## Ge₃Os₂ (space group P-4c2)
r²SCAN results
volume per atom: 15.5 Å³/atom
measured: volume 15.02 Å³/atom (diffraction)

## PbSSeSn (space group R3m), P = 2 GPa
r²SCAN results
volume per atom: 25.9 Å³/atom

## In4SbP3 (space group P-43m)
PBE+D3(BJ) results
volume per atom: 28.0 Å³/atom

## simple cubic germanium (space group Pm-3m)
GGA-PBEsol results
volume per atom: 18.9 Å³/atom
measured: Ge (Fd-3m): volume 22.64 Å³/atom (298 K, diffraction)

## O₄TiW (space group Cmmm), P = 5 GPa
PET-OMAD-S (machine-learned potential) results
volume per atom: 10.5 Å³/atom

## Ge₂Ni₃PdSi₂ (space group Pm), under biaxial strain of +0.8% in the (100) plane
PET-OMat-S (machine-learned potential) results
volume per atom: 13.8 Å³/atom

## SeTeZn₂ (space group P3m1)
PBE+D3(BJ) results
volume per atom: 25.7 Å³/atom

## ScGa2AlN4 (space group P-42m)
GGA-PBE results
volume per atom: 12.2 Å³/atom